At the DD-RSH-CAM with spin-orbit coupling level, perite (PbBiO2Cl) (geometry optimized with r2SCAN) shows a theoretical band gap of 3.51 eV. In experiments on PbBiO2Cl (Cmcm), the optical gap is 2.45 eV (at an unstated temperature, by diffuse reflectance, on a powder).